Computed values

D022 VAl3 in I4/mmm, +3.6% shear strain between [100] and [001] | optB88-vdW | reflectance at 589 nm 55.16 % | refractive index at 589 nm 5.245 | extinction coefficient at 589 nm 2.791 | refractive index at 193 nm 0.836 | extinction coefficient at 193 nm 3.117
ZnCaSb2 in I4/mmm | optB88-vdW (remark: doubtful: it includes the strain energy of another functional's geometry) | energy of formation -0.53 eV/atom
Ti2W3Ni in C2, at 2 GPa | r²SCAN | lattice constant a 5.229 Å | lattice constant b 7.991 Å | lattice constant c 5.037 Å | density 12.81 g/cm³ | mean distance to the nearest neighbour 2.606 Å | shortest distance from Ti to its first shell of neighbours 2.605 Å
FeMn3Hf2 in R-3m | r²SCAN | net moment 0.88 μB/atom
NiGe2F6 in C2/m | LDA (remark: doubtful: it includes the strain energy of another functional's geometry) | energy of formation -2.02 eV/atom
ZrTi2Se2Te4 in P3m1 | rVV10 | density of states within about 0.2 eV of the Fermi level 0.710 states/eV per atom
FeMnPtPd2Ni3 in Pm | GGA-PBEsol | density of states within about 0.2 eV of the Fermi level 0.947 states/eV per atom | spin polarisation near the Fermi level -52.15 % | largest spin moment on one atom 3.428 μB
AgLiB2S4 in I-4, under +1.12% shear between [110] and [001] | r²SCAN | mean electron mass 0.44 m_e
Co2In3 in P-3m1 | PET-OMat-S (machine-learned potential) | lowest optical phonon at the zone centre (negative if imaginary) 107.1 cm⁻¹
cubic calcium metasilicate perovskite, uniaxial strain ε = -4.5% along [001] | PET-OMat-S (machine-learned potential) | energy relative to the unstrained cell 16.97 meV/atom | uniaxial stress, positive in tension -13.34 GPa
ErZnSn in P63/mmc | r²SCAN | volume 22.2 Å³/atom
SnFe3 in P63/mmc | MS-PBEl | net moment 1.77 μB/atom; vs expt.: saturation moment per atom = 1.7 μB (single crystal, 2 K, SQUID magnetometry)
Sc5Mn4Pd in P4/mmm | MACE-MPA-0 (machine-learned potential) | lowest optical phonon at the zone centre (negative if imaginary) 57.04 cm⁻¹
Ir2InYO7 in Imma | SevenNet-l3i5 (machine-learned potential) | volume 12.0 Å³/atom
Au12WMg3 in P4/mmm | GGA-PBEsol | density of states within about 0.4 eV of the Fermi level 0.584 states/eV per atom
SrBa3Ge2O8 in Amm2 | HSE06+BSE | refractive index at 589 nm with excitons 2.143
Fe2AlSi in P4/mmm | LDA (VWN) | density of states within about 0.2 eV of the Fermi level 0.884 states/eV per atom | mean Fermi velocity 2.789 10⁵ m/s
Sr6Ca6SnSi5 in P-6, -1.5% biaxial strain in the (0001) plane | GGA-PBEsol | energy relative to the unstrained cell 3.463 meV/atom | mean in-plane stress, positive in tension -1.196 GPa
CrNbMo2W2C6 in Cm, ε_biax = -1.2% in the (001) plane | HISS | volume 9.8 Å³/atom
RbGdSeS in P2/m | HSE | transverse speed of sound in a polycrystal 2.246 km/s | elastic Debye temperature 238.9 K
C31H19N3 in Cc | PET-OMat-S+D3(BJ) (machine-learned potential) (remark: doubtful: the cell isn't fully relaxed) | volume 9.9 Å³/atom; vs expt.: volume = 10.31 Å³/atom (102 K, diffraction)
Cu2HgGeSeTe3 in Cm, -2.4% biaxial strain in the (001) plane | HSE (remark: doubtful) | calculated smallest direct gap 0.420 eV
Li2Au2La in I4/mmm | GGA-PBEsol | bulk modulus 54 GPa
Pt6TiIn in P4/mmm | PET-MAD-S 1.6 (machine-learned potential) | volume 15.7 Å³/atom